DFT results

Within r²SCAN, theta-manganese mononitride is found to have an a-axis lattice constant of 2.980 Å, a length of lattice vector c of 4.151 Å, a crystallographic density D_x of 6.209 g cm⁻³ and a mean nearest-neighbour (NN) spacing of 2.076 Å. Experimentally, MnN (I4/mmm) has a = 2.994, c = 4.175 Å (synchrotron powder X-ray diffraction).
Within r²SCAN, BaGe3Te4 (space group Pm, #6) is found to have a calculated smallest direct gap of 0.735 eV.
CaLaNi2Pb2 (space group P-3m1, #164) was studied in HSE, where its density of electronic states g(E) within roughly 0.2 eV on either side of the Fermi level equals 0.546 states/eV per atom.
Within GAM, rock salt thallium chloride (space group Fm-3m, #225) (biaxially strained by +2% in the (110) plane) is found to have a static relative permittivity of 22. Measurements on unstrained TlCl (phase not stated) find a static permittivity of 31.9 (298 K, static field).
TiNi7 (space group P-6m2, #187) was studied in MEAM (force field), where its G_Hill equals 73.98 GPa, its Hill-averaged Young's modulus equals 193.4 GPa, its elastic tensor component C11 equals 259.9 GPa, its elastic tensor component C12 equals 130.5 GPa, its elastic tensor component C13 equals 105.9 GPa and its elastic tensor component C33 equals 300.6 GPa.
Be3Hg3SeTe5 (space group P3m1, #156) (uniaxial strain ∥ [0001]: +2%, transverse dimensions constant) was studied in r²SCAN, where its mean nearest-neighbour (NN) spacing equals 2.546 Å, its minimum first-shell distance around Se equals 2.232 Å and its maximum first-shell bond length around selenium equals 2.232 Å.
Mn3Ni2IrSi6 (space group C2/m, #12) was studied in r²SCAN, where its ΔH_f equals -0.3 eV/atom.
Pb3SnS4 (space group P4/mmm, #123) (atomic ordering with P4/mmm symmetry) was studied in GGA-PBEsol (remark: doubtful: the cells may differ in a second way, such as a distortion that only some of them made, so their differences needn't come from the stated change), where its ΔE vs. Pmn21 order equals 1.667 meV per atom.